Calculated properties

We ran HSE06+D3 on inverse spinel diiron nickel tetraoxide (space group Imma, No. 74) (remark: D3 may have made this false) and found that its highest zone-center phonon frequency with LO-TO splitting is 732 cm^-1. When dysprosium gallium garnet (DyGG) is calculated with B3LYP (remark: 4f levels left out), the calculated minimum direct band gap is 5.43 eV. We ran vdW-DF-cx on Hg3Cs2I8 (space group Cm, No. 8) and found that its calculated minimum direct band gap is 1.59 eV. When EuGe2-type strontium digermanide is calculated with SCAN, the heat of formation is -0.55 eV atom⁻¹. When InRbS2 (space group C2/c, No. 15) is calculated with B3LYP, the average volume per atom is 31.9 Å^3/atom. Experimentally, it has a volume of 29.33 Å³/atom (diffraction). We ran r²SCANh on HgBaS2 (space group Pmc2_1, No. 26) and found that its calculated electronic band gap is 2.00 eV. When C15 GdFe2 (space group Fd-3m) is calculated with rev-vdW-DF2, the net spin moment is 1.30 μB/atom. Experiment gives it a saturation moment per atom of 1.309 μB (polycrystal, 5 K, SQUID magnetometry). We ran r²SCAN+U with independent particles and G0W0's gap, at 589 nm on bunsenite (nickelous oxide) (on the r2SCAN+U structure) and found that its index of refraction is 2.40 and its birefringence magnitude is 0.000467. As measured, NiO (Fm-3m) has a refractive index of 2.37 (293 K) and a size of the birefringence of 0.003 (at 590 nm, thin layer, single antiferromagnetic domain below Néel temperature, optic axis [111], approximate).